Calculated properties

LDA predicts that HfWTi₂Si₄ (space group Pm, No. 6) has a density of states within about 0.2 eV of the Fermi level of 0.540 states/eV per atom.
LDA predicts that a 2D slab of SrSnF₂I₂ (on the lattice of CaSnF2I2) (remark: doubtful) has an electron affinity of 3.9 eV.
r2SCAN gives ScInN₂ (space group R3̄m, No. 166) a mean electron mass of 0.73 electron masses.
PBE gives Li₄Au₃Cu₃Ge₂ (space group Cm, No. 8) (+2.4% biaxial strain in the (010) plane) a longest distance from Ge to its first shell of neighbours of 2.664 Å and a strain normal to the (010) plane of -1.745 %.
GFN1-xTB (tight binding) predicts that PbGe₉ (space group Imm2, No. 44) (-3% uniaxial strain along [100]) has a calculated band gap of 0.0 eV.
Measurements on MgTe (F-43m) find a band gap of 3.6 eV. HSE06@PBE predicts that MgTe (space group P6₃mc, No. 186) has a calculated smallest direct gap of 3.109 eV.
PBE predicts that Ti4NbN5 (space group C2/m) (+1% uniaxial strain along [100]) has a volume of 10 Å³ per atom.
Measurements on Ni2Al3 (P-3m1) find a melting point of 1133 °C, or 1406 K. r2SCAN predicts that δ-Ni₂Al₃ (space group P3̄m1, No. 164) has a density of states within about 0.2 eV of the Fermi level of 0.239 states/eV per atom and a melting point of 1728 K.
PBEsol gives body-centered cubic Ru a density of states within about 0.2 eV of the Fermi level of 1.893 states/eV per atom and a mean Fermi velocity of 3.791 10⁵ m/s.
In experiments on Sb2Se2Te (R-3m), a = 4.105 Å (tetradymite type). PBE+D3(BJ) gives Sb₂Se₂Te (space group R3̄m, No. 166) a lattice constant a of 4.109 Å, a lattice constant c of 28.58 Å, a density of 6.306 g/cm³, a mean distance to the nearest neighbour of 2.880 Å, a shortest distance from Sb to its first shell of neighbours of 2.817 Å and a longest distance from Sb to its first shell of neighbours of 3.133 Å.
TPSS predicts that BiSb₃Se₄Te₂ (space group Pm, No. 6) (+1.5% biaxial strain in the (001) plane) (remark: doubtful: the gap is so narrow that the bands may be inverted) has a hole mass (harmonic mean over directions) of 0.116 m_e.
LDA gives a sheet of MgSn2O3 (+1% uniaxial strain along a shortest lattice vector) a lattice constant a of 5.443 Å, a lattice constant b of 16.09 Å, a mean distance to the nearest neighbour of 2.040 Å, a height between the outermost atoms of 2.352 Å, a shortest distance from O to its first shell of neighbours of 1.960 Å and a longest distance from O to its first shell of neighbours of 2.233 Å.
LDA gives CaMnAsBi (space group I4/mmm, No. 139) (+3% biaxial strain in the (001) plane) a largest spin moment on one atom of 4.021 μB.
r2SCAN gives Ba₂BiSbO₆ (space group C2/m, No. 12) a shortest distance from Bi to another atom of 2.320 Å.
r2SCAN gives KInHf₂O₆ (space group P4/mmm, No. 123) (at 2.5 GPa) a change in volume of -1.414 %.
PBEsol gives RuFeS4 (space group P2/m) (+1.5% biaxial strain in the (010) plane) a lattice constant a of 4.523 Å, a lattice constant b of 3.421 Å, a lattice constant c of 5.560 Å, a density of 5.504 g/cm³, a mean distance to the nearest neighbour of 2.256 Å and a shortest distance from Fe to its first shell of neighbours of 2.239 Å.